* Nowotny–Juza LiZnP, uniaxial strain ε = -2.25% along [111]: PBEsol length of lattice vector a 5.658 Å, ρ_calc 3.790 g/cm3, mean NN distance 2.420 Å, shortest Zn nearest-neighbour distance 2.415 Å, maximum distance from Zn to its first-shell neighbors 2.462 Å, average lateral strain 0.416 %; vs expt.: unstrained LiZnP (MgAgAs type, F-43m): a = 5.779 Å
* delafossite CuGaO2 (R-3m), at 10 GPa: PBEsol length of lattice vector a 2.902 Å, c 17.02 Å, ρ_calc 6.633 g/cm3, mean NN distance 1.855 Å, shortest O nearest-neighbour distance 1.821 Å, maximum distance from O to its first-shell neighbors 1.959 Å; vs expt.: CuGaO2 (R-3m) at ambient pressure: density = 6.034 g/cm³ (X-ray); CuGaO2 (delafossite, R-3m) at ambient pressure: a = 2.98 Å
* CsCl-type TiRu, at 1.5 GPa: PBEsol length of lattice vector a 3.040 Å, ρ_calc 8.805 g/cm3, mean NN distance 2.633 Å, shortest Ti nearest-neighbour distance 2.633 Å, maximum distance from Ti to its first-shell neighbors 2.633 Å, volume change -0.631 %; vs expt.: TiRu (CsCl type, Pm-3m) at ambient pressure: a = 3.06 Å
* LaAlGe (I4_1md): PBEsol length of lattice vector a 4.308 Å, c 14.74 Å, ρ_calc 5.790 g/cm3, mean NN distance 2.726 Å; vs expt.: a = 4.336, c = 14.828 Å (diffraction)
* B2 AgCd, at 3 GPa: PBEsol length of lattice vector a 3.276 Å, ρ_calc 10.41 g/cm3, mean NN distance 2.837 Å, shortest Ag nearest-neighbour distance 2.837 Å, maximum distance from Ag to its first-shell neighbors 2.837 Å, volume change -2.816 %; vs expt.: AgCd (CsCl type (B2), Pm-3m) at ambient pressure: a = 3.34 Å
* GaAl2P3 (I-4m2): PBEsol length of lattice vector a 3.863 Å, c 16.37 Å, ρ_calc 2.945 g/cm3, mean NN distance 2.364 Å
* L12 LaPd3 (Pm-3m): PBEsol length of lattice vector a 4.151 Å, ρ_calc 10.64 g/cm3, mean NN distance 2.935 Å, shortest Pd nearest-neighbour distance 2.935 Å, maximum distance from Pd to its first-shell neighbors 2.935 Å; vs expt.: a = 4.233 Å (ordered Cu3Au type)
* rock-salt TiN, uniaxial strain ε = +1.6% along [111]: PBEsol length of lattice vector a 4.215 Å, ρ_calc 5.490 g/cm3, mean NN distance 2.107 Å, shortest N nearest-neighbour distance 2.107 Å, maximum distance from N to its first-shell neighbors 2.107 Å, average lateral strain -0.417 %; vs expt.: unstrained TiN (Fm-3m): density = 5.43 g/cm³ (theoretical (fully dense) value); unstrained TiN (fcc, Fm-3m): a = 4.24 Å (bulk)
* YNi2B2C (I4/mmm), under biaxial strain of -1% in the (001) plane: PBEsol length of lattice vector a 3.467 Å, c 10.43 Å, ρ_calc 6.353 g/cm3, mean NN distance 1.842 Å, shortest C nearest-neighbour distance 1.493 Å, maximum distance from C to its first-shell neighbors 1.493 Å; vs expt.: unstrained YNi2B2C (I4/mmm): a = 3.529, c = 10.538 Å (300 K)
* BeZnS2 (R3m): PBEsol length of lattice vector a 3.608 Å, c 17.76 Å, ρ_calc 3.446 g/cm3, mean NN distance 2.152 Å, shortest Be nearest-neighbour distance 2.080 Å, maximum distance from Be to its first-shell neighbors 2.177 Å
* YCu (R-3m): PBEsol length of lattice vector a 4.844 Å, c 5.930 Å, ρ_calc 6.304 g/cm3, mean NN distance 2.965 Å, mean interatomic distance between copper and its 8 nearest neighbouring atoms 2.966 Å
* AlB2-type VB2 (P6/mmm), at 10 GPa: PBEsol length of lattice vector a 2.954 Å, c 2.947 Å, ρ_calc 5.410 g/cm3, mean NN distance 1.888 Å, shortest V nearest-neighbour distance 2.254 Å, maximum distance from V to its first-shell neighbors 2.254 Å; vs expt.: VB2 (C32, P6/mmm) at ambient pressure: a = 2.994, c = 3.048 Å (B-rich); VB2 (hexagonal, P6/mmm) at ambient pressure: density = 5.1 g/cm³ (theoretical density)
* antifluorite Na2Se: PBEsol length of lattice vector a 6.771 Å, ρ_calc 2.674 g/cm3, mean NN distance 2.932 Å, mean interatomic distance between sodium and its 4 nearest neighbouring atoms 2.932 Å; vs expt.: a = 6.81 Å (fluorite, X-ray diffraction), density = 2.62 g/cm³ (298 K)
* ZrTiNb2N4 (I-4m2): r2SCAN length of lattice vector a 4.424 Å, c 8.819 Å, ρ_calc 7.331 g/cm3, mean NN distance 2.181 Å
* 2H-SiC, uniaxial strain ε = +2.4% along [0001]: PBEsol length of lattice vector a 3.072 Å, c 5.172 Å, ρ_calc 3.151 g/cm3, mean NN distance 1.890 Å, shortest C nearest-neighbour distance 1.890 Å, maximum distance from C to its first-shell neighbors 1.932 Å; vs expt.: unstrained SiC (2H, P63mc): a = 3.08 Å (approximate value); unstrained SiC (α (2H), P63mc): density = 3.18 g/cm³ (single crystal, whiskers)
* SrAlSiH (P3m1), under biaxial strain of -2.25% in the (0001) plane: PBEsol length of lattice vector a 4.109 Å, c 4.880 Å, ρ_calc 3.344 g/cm3, mean NN distance 2.088 Å, shortest Al nearest-neighbour distance 1.758 Å, maximum distance from Al to its first-shell neighbors 1.758 Å; vs expt.: unstrained SrAlSiH (P3m1): a = 4.214, c = 4.952 Å (powder)